HSE06 gives tetragonal HgTe (mercury telluride) (space group No. 136) a volume per atom of 37 Å3/atom. Experimentally, HgTe (F-43m) has a volume of 33.85 Å³/atom (diffraction).
LDA gives CuAgIn2S4 (space group I-4) a volume per atom of 22 Å3/atom.
r2SCAN gives hexagonal Ti2RhC (space group No. 194) a mass density of 6.913 g/cm^3, a nearest-neighbor distance averaged over all atoms of 2.254 Å, a length of lattice vector a of 3.000 Å, a unit cell dimension c of 12.98 Å and an average nearest-neighbor distance at the 3-coordinate Ti site of 2.115 Å.
HSE06 predicts that orthorhombic Cs2PbSb2 (space group No. 72) has a maximum zone-centre phonon frequency ω_max of the modelled cell of 151.3 1/cm.
HSE06 predicts that trigonal Ca3HgZn2Te6 (space group No. 156) has a mass density of 4.512 g/cm^3, a nearest-neighbor distance averaged over all atoms of 2.824 Å, a length of lattice vector a of 4.653 Å, a unit cell dimension c of 23.89 Å and an average nearest-neighbor distance at the 4-coordinate Ca site of 3.015 Å.
HSE06 gives tetragonal Sc3Ni2Hg (space group No. 123) (remark: without LO-TO splitting) a highest optical phonon frequency at Γ of 261 1/cm.
r2SCAN predicts that Heusler LuCu2In has a volume per atom of 17 Å3/atom. When it is measured, the volume is 17.24 Å³/atom (diffraction).
r2SCAN gives Bi2InSe4Cl (space group C2/m) (remark: doubtful: it relaxed to a cell whose proportions differ from the given one's by over 8%) an electron effective mass of 0.28 mₑ.
PET-OMAD-S (machine-learned potential) gives delafossite LaCuO2 (space group R-3m) (+2.4% biaxial strain in the (0001) plane) an E_strain of 9.685 meV atom⁻¹ and an average of the two in-plane principal stresses (tension taken as positive) of 2.301 GPa.
PET-OMAD-S (machine-learned potential) predicts that CsNaMgSe2 (space group I-4m2) has a formation energy of -1.2 eV per atom.
HSE06+D3(BJ) gives trigonal Zr2SnS2Se4 (space group No. 156) (+2.4% strain along the [11-20] axis, no transverse cell relaxation) a calculated minimum direct band gap of 1.540 eV, an E_strain of 5.184 meV atom⁻¹ and a uniaxial stress σ (positive in tension) of 2.985 GPa.
EAM (force field) gives C15 ZrCo2 a volume per atom of 14 Å3/atom. Measurements on ZrCo2 (Fd-3m) find a volume of 13.89 Å³/atom (diffraction).
r2SCAN gives tetragonal ZrTaRu2 (space group No. 123) a volume per atom of 17 Å3/atom.
PBE0-1/3 gives tetragonal Ba2AlTaO6 (barium aluminum tantalate) (space group No. 123) a calculated band gap of 3.6 eV.
r2SCAN gives tetragonal Cu4Si (space group No. 87) (+0.75% [001] uniaxial strain) (remark: without LO-TO splitting) a highest optical phonon frequency at Γ of 280 1/cm.
r2SCAN gives hexagonal Zr2N2Se (space group No. 194) (-1% biaxial strain parallel to (0001)) a calculated minimum direct band gap of 1.934 eV.